Sr7GeN6 (Pbcn): calculated and measured properties

### Volume
| source | value | notes |
|---|---|---|
| lab | 18.76 Å³/atom | 293 K, diffraction |
| r2SCAN | 18.74 Å³/atom | calculated |